{"formula": "RuB", "sg": "P-6m2", "case": "+1% biaxial strain in the (10-10) plane", "xc": "PET-OMAD-S (machine-learned potential)", "lowest optical phonon at the zone centre (negative if imaginary) [cm⁻¹]": 517.7}
{"formula": "trigonal cadmium mercury zinc telluride (CdHg2ZnTe4)", "sg": "P3m1", "xc": "LDA", "volume [Å³/atom]": 31.9}
{"formula": "orthorhombic Ti-Mn-Fe-Pt compound Ti2MnFePt4", "sg": "Cmmm", "xc": "HISS", "magnetic moment [μB/atom]": 1.03}
{"formula": "Y2SSe2", "sg": "Immm", "xc": "r2SCAN", "longest distance from Y to its first shell of neighbours [Å]": 2.852}
{"formula": "tetragonal Ta-W compound Ta5W3", "sg": "P4/mmm", "xc": "r2SCAN", "resistivity at 300 K [μΩ cm]": 10.9}
{"formula": "rhombohedral Au-Ag compound Au2Ag3", "sg": "R-3m", "xc": "optB88-vdW", "density of states within about 0.2 eV of the Fermi level [states/eV per atom]": 0.273}
{"formula": "Sn2Ge3S2Te3", "sg": "Cm", "xc": "PET-MAD-S 1.6 (machine-learned potential)", "shear modulus (Hill average) [GPa]": 18.01, "Young's modulus (Hill average) [GPa]": 44.34, "Poisson's ratio (Hill average)": 0.231, "longitudinal speed of sound in a polycrystal [km/s]": 3.063, "transverse speed of sound in a polycrystal [km/s]": 1.811, "elastic Debye temperature [K]": 198.4}
{"formula": "trigonal W3TaSi2C6", "sg": "P3m1", "xc": "r2SCAN", "density [g/cm³]": 9.775, "mean distance to the nearest neighbour [Å]": 1.972, "lattice constant a [Å]": 3.156, "lattice constant c [Å]": 16.95, "mean distance from the Ta site to its 4 nearest neighbours [Å]": 2.067}
{"formula": "tetragonal platinum gallium phosphide (Pt5GaP)", "sg": "P4/mmm", "case": "[110] axis strained uniaxially by -4.5%", "xc": "SevenNet-l3i5 (machine-learned potential)", "volume [Å³/atom]": 15.3}
{"formula": "tetragonal Cs2MgI2Cl2", "sg": "I4/mmm", "case": "[100] axis strained uniaxially by -0.75%", "xc": "PBEsol", "static dielectric constant": 8.7}
{"formula": "cinnabar HgTe", "case": "under +3.6% shear between [11-20] and [0001]", "xc": "MACE-MPA-0 (machine-learned potential)", "remark": "without LO-TO splitting", "highest zone-center phonon [cm-1]": 168, "observed": "HgTe (zinc blende, F-43m): highest zone-centre phonon 116 cm⁻¹ (film, 1.5 K, resonant Raman scattering)"}
{"formula": "hexagonal cesium silver telluride (CsAgTe)", "sg": "P6_3/mmc", "xc": "r²SCANh", "calculated band gap [eV]": 1.41}
{"formula": "cubic nickel lead oxide (Ni2PbO4)", "sg": "Fd-3m", "xc": "PBEsol+U", "volume [Å³/atom]": 11.4}
{"formula": "monoclinic Li2MoOF5", "sg": "Cm", "xc": "r2SCAN", "remark": "doubtful", "electron effective mass [m_e]": 6.46}
{"formula": "rhombohedral LaGaO3", "sg": "R-3c", "xc": "r2SCAN", "remark": "without LO-TO splitting", "highest zone-center phonon [cm-1]": 719}
{"formula": "orthorhombic SnGe2SiO8", "sg": "Immm", "xc": "PET-OMAD-S (machine-learned potential)", "shear modulus (Hill average) [GPa]": 114.9, "Young's modulus (Hill average) [GPa]": 293.3, "Poisson's ratio (Hill average)": 0.277, "longitudinal speed of sound in a polycrystal [km/s]": 7.888, "transverse speed of sound in a polycrystal [km/s]": 4.384, "elastic Debye temperature [K]": 681.1}